{"formula": "TaFe₂Co₃Sb₃", "sg": "Imm2, no. 44", "case": "(010) surface plane, slab: large", "xc": "r2SCAN meta-GGA", "O adsorption energy (r2SCAN) [eV]": -0.30}
{"formula": "Zr2O3", "sg": "P-3m1", "xc": "r2SCAN meta-GGA", "B0 [GPa]": 238}
{"formula": "CoSc₃O₆", "sg": "R-3, no. 148", "xc": "HSE06 hybrid DFT", "B (HSE06) [GPa]": 199, "shear modulus calculated with the HSE06 hybrid functional [GPa]": 93, "modulus of elasticity (HSE06) [GPa]": 241}
{"formula": "K₁₅CuSi₁₆O₁₆N₁₆", "sg": "P1, no. 1", "case": "without spin polarization", "xc": "r2SCAN meta-GGA", "calculated bandgap [eV]": 2.98}
{"formula": "Mg₃ZrS₄", "sg": "P6₃/mmc, no. 194", "xc": "r2SCAN meta-GGA", "calculated Eg (direct) [eV]": 1.37}
{"formula": "stannite Cu₂HgGeTe₄", "xc": "r2SCAN meta-GGA", "E_form [eV/atom]": -0.15}
{"formula": "Rb₂CuTaTe₄", "sg": "Fddd, no. 70", "xc": "r²SCAN+rVV10", "E_form [eV/atom]": -0.74}
{"formula": "Ca₁₅Mg(SeO₃)₁₆", "sg": "P1, no. 1", "xc": "r²SCANh", "magnetic moment [μ_B/atom]": 0.00}
{"formula": "BiNb₃O₁₀", "sg": "P-1, no. 2", "xc": "r2SCAN meta-GGA", "B0 [GPa]": 115}
{"formula": "YReB₄", "sg": "Pbam, no. 55", "xc": "r2SCAN meta-GGA", "shear elastic modulus [GPa]": 204, "E [GPa]": 475}
{"formula": "Cr₂TiO₈", "sg": "P-3m1, no. 164", "case": "(0001) surface plane", "xc": "r²SCAN+rVV10", "ionisation energy I at the semilocal level [eV]": 8.79, "semilocal EA [eV]": 6.93}
{"formula": "ZrSe₂", "sg": "I4₁/amd, no. 141", "xc": "HSE06 hybrid DFT", "volume per atom [Å3/atom]": 26.9}
{"formula": "Nb₂O₅", "sg": "C2, no. 5", "xc": "r2SCAN meta-GGA", "shear elastic modulus [GPa]": 65, "E [GPa]": 172, "experiment": "Nb2O5 (P2/m): shear modulus = 58.5 GPa (polycrystal, 295 K, sonic resonance); Nb2O5 (phase not stated): Young's modulus = 171 GPa (ceramic, 298 K, extrapolated to zero porosity)"}
{"formula": "ordered In₀.₈Al₀.₂As", "sg": "I-4, no. 82", "xc": "HSE06 hybrid DFT", "calculated Eg (direct) [eV]": 0.83, "calculated electronic band gap Eg with SOC included [eV]": 0.71, "volumetric mass density [g/cm³]": 5.25, "formation energy with respect to competing phases [meV per atom]": 4}
{"formula": "Co5O8", "sg": "P-3m1", "xc": "r²SCAN+U+rVV10", "E_form [eV/atom]": -1.03}
{"formula": "TlAgF₂", "sg": "Pnma, no. 62", "case": "(210) surface plane", "xc": "r2SCAN meta-GGA", "specific surface energy [J m-2]": 0.21}
{"formula": "Mg₆Sb₂Te₃", "sg": "Imm2, no. 44", "case": "(100) surface plane", "xc": "r²SCAN+rVV10", "E_vac − E_VBM [eV]": 5.42}
{"formula": "LiRh₄In₅", "sg": "Cmmm, no. 65", "case": "(110) surface plane", "xc": "r²SCAN+rVV10", "specific surface energy [J m-2]": 1.28}
{"formula": "NiAs-type NbS", "case": "(10-10) surface plane", "xc": "r2SCAN meta-GGA", "electron work function [eV]": 4.07}
{"formula": "CsTlZrF₈", "sg": "C2/c, no. 15", "xc": "derived from HSE06, and from the study of self-trapping (r²SCAN, with the carrier's self-interaction removed), with any spin-orbit correction", "calculated band gap (including any spin-orbit correction) minus the self-trapped hole level depth [eV]": 0.89}
{"formula": "Bi3NiGe2Sb3O18", "sg": "P321", "xc": "r2SCAN meta-GGA", "E_form [eV/atom]": -1.50}
{"formula": "AcInGe", "sg": "Cmcm", "case": "(151) surface", "xc": "r2SCAN meta-GGA", "specific surface energy [J m-2]": 0.56}
{"formula": "RbLiHfS₃", "sg": "Cmcm, no. 63", "case": "Hᵢ", "xc": "the study of a defect (r²SCAN, against HSE06's band edges)", "formation energy of H_i⁺ at the VBM [eV]": -0.11, "E_form (mid-gap Fermi level, growth conditions favoring the defect) [eV]": 1.15}
{"formula": "Ge4SbTe3", "sg": "R-3m", "xc": "r²SCAN+rVV10", "volumetric mass density [g/cm³]": 5.97, "cohesion energy [eV/atom]": 3.30, "D(EF) [per eV per atom]": 0.238}